Calculated properties

When monoclinic Hf3Nb2Cr3N8 [Pm, monoclinic] is calculated with GGA-PBEsol, the net magnetic moment is 0.41 μB/atom. When monoclinic ordered W0.5Mo0.5Ge0.5Si1.5 [Pm, monoclinic] is calculated with PET-MAD-S 1.6 (machine-learned potential), the volume is 13.7 Å³/atom. When L11 PtCu [R-3m] is calculated with GGA-PBE (remark: doubtful), the density of states within about 0.2 eV of the Fermi level is 0.413 states/eV per atom. When tetragonal K2ZrWO6 [P4/mmm, tetragonal] is calculated with GGA-PBE, the density of states within about 0.2 eV of the Fermi level is 0.095 states/eV per atom. We ran r²SCAN on hexagonal Co2PtNiAs2 [P-62m, hexagonal] (remark: doubtful: it includes the strain energy of another functional's geometry) and found that its formation energy is 0.01 eV/atom. We ran GGA-PBE on rhombohedral GaAs [R-3m, rhombohedral] and found that its volume is 24.5 Å³/atom. Measurements on GaAs (F-43m) find a volume of 22.59 Å³/atom (diffraction). We ran revPBE on tetragonal AuSn2 [I4/mmm, tetragonal] (remark: doubtful: the k-mesh, or the interpolation on it, may be too coarse) and found that its density of states within about 0.2 eV of the Fermi level is 0.344 states/eV per atom and its mean Fermi velocity is 9.795 10⁵ m/s. When cubic Ag3SbO4 [P-43n, cubic] is calculated with SevenNet-l3i5 (machine-learned potential) (remark: without LO-TO splitting), the highest zone-center phonon frequency is 608 cm-1.